[r²SCAN+D3(BJ)] ordered In0.5Ga0.5S [#186], 2D sheet, 1 monolayer (remark: doubtful: it includes the strain energy of another functional's geometry): formation energy from the elements = -0.72 eV/atom
[PET-OMat-S (machine-learned potential)] AlGaPSb [Pm]: formation energy from the elements = -0.25 eV/atom
[MACE-MPA-0+D3(BJ) (machine-learned potential)] In2Ga3AlSb3As3 [#8]: formation energy from the elements = -0.16 eV/atom
[r²SCAN+D4] antimony(III) sulfide (Sb2S3) [#166] (remark: doubtful: it includes the strain energy of another functional's geometry): formation energy from the elements = -0.29 eV/atom; vs experiment: Sb2S3 (amorphous): formation enthalpy = -35.2 kcal/mol (298 K, orange form)
[LAK] La2Zn6Sn3 [P-62m] (remark: doubtful: it includes the strain energy of another functional's geometry): formation energy from the elements = -0.34 eV/atom
[DFT-PBEsol] Na4RuIrO6 [#5] (remark: doubtful: it includes the strain energy of another functional's geometry): formation energy from the elements = -1.30 eV/atom
[DFT-PBE] Ga2Al2SiGeO10 [P1]: formation energy from the elements = -2.32 eV/atom
[RPBE] L12 LaPb3 (remark: doubtful: it includes the strain energy of another functional's geometry): formation energy from the elements = -0.42 eV/atom; vs experiment: formation enthalpy = -206 kJ/mol (AuCu3 type, 298 K, calorimetry)
[DFT (r2SCAN)] ordered Sn0.25Ge0.5Si0.25O2 [#47] (remark: doubtful: it includes the strain energy of another functional's geometry): formation energy from the elements = -1.99 eV/atom
[DFT-PBEsol] ordered Sr2.5Ca0.5Sn0.5Ge0.5O [#38]: formation energy from the elements = -1.54 eV/atom
[DFT-PBE] ordered ZnSn0.5Si0.5O3 [#146] (remark: doubtful: it includes the strain energy of another functional's geometry): formation energy from the elements = -1.75 eV/atom
[MACE-MPA-0 (machine-learned potential)] GeSn2SiO8 [Imm2]: formation energy from the elements = -1.97 eV/atom
[PBE+D3(BJ)] Cu2WS2Se2 [#42], 2D sheet, 1 monolayer: formation energy from the elements = -0.23 eV/atom
[DFT-PBE] RhCo [#166]: formation energy from the elements = 0.07 eV/atom
[DFT-PBEsol] AgSe [F-43m] (remark: doubtful: it includes the strain energy of another functional's geometry): formation energy from the elements = 0.15 eV/atom
[DFT-PBE] MoB [I41/amd]: formation energy from the elements = -0.51 eV/atom; vs experiment: formation enthalpy = -103.9 kJ/mol (powder, 298 K)
[DFT (r2SCAN)] Ba3SrNb2O9 [#164]: formation energy from the elements = -3.23 eV/atom
[DFT (LDA)] TiTaAl4 [#10]: formation energy from the elements = -0.36 eV/atom
[PET-OMat-S (machine-learned potential)] ordered SiSe0.5S1.5 [#5]: formation energy from the elements = -0.58 eV/atom
[SevenNet-l3i5 (machine-learned potential)] ordered MgSn0.5Si0.5O3 [#9]: formation energy from the elements = -2.31 eV/atom
[DFT (r2SCAN)] Mg3SnPb2S3Se3 [#8] (remark: doubtful: it includes the strain energy of another functional's geometry): formation energy from the elements = -1.02 eV/atom
[optB88-vdW] Sn2GeSi [R3m] (remark: doubtful: it includes the strain energy of another functional's geometry): formation energy from the elements = 0.11 eV/atom
[DFT-PBE] scandium orthoaluminate (ScAlO3) [#148] (remark: doubtful: it includes the strain energy of another functional's geometry): formation energy from the elements = -3.27 eV/atom
[PBE+D3(BJ)] ordered GeAs0.5P0.5 [#8], 2D sheet, 1 monolayer: formation energy from the elements = 0.08 eV/atom
[DFT (LDA)] NiAgCu2 [#164] (remark: doubtful: it includes the strain energy of another functional's geometry): formation energy from the elements = 0.21 eV/atom
[DFT-PBE] Ca3La3CdPb [R-3m] (remark: doubtful: it includes the strain energy of another functional's geometry): formation energy from the elements = -0.20 eV/atom
[SevenNet-0+D3(BJ) (machine-learned potential)] SrPbTi2O6 [#225]: formation energy from the elements = -2.83 eV/atom
[rev-vdW-DF2] boron nitride (BN) [#42]: formation energy from the elements = -1.37 eV/atom; vs experiment: BN (hexagonal, P63/mmc): formation enthalpy = -254.4 kJ/mol (298 K)
[DFT-PBE] ullmannite-type PdSbTe: formation energy from the elements = -0.36 eV/atom
[DFT (LDA)] Rb3TlGa4Se4Te4 [#21] (remark: doubtful: it includes the strain energy of another functional's geometry): formation energy from the elements = -0.70 eV/atom
[DFT (LDA)] ordered Al0.75In0.25 [#221]: formation energy from the elements = 0.13 eV/atom
[DFT-PBE] Sr2HfTiO6 [I4/m] (remark: doubtful: it includes the strain energy of another functional's geometry): formation energy from the elements = -3.28 eV/atom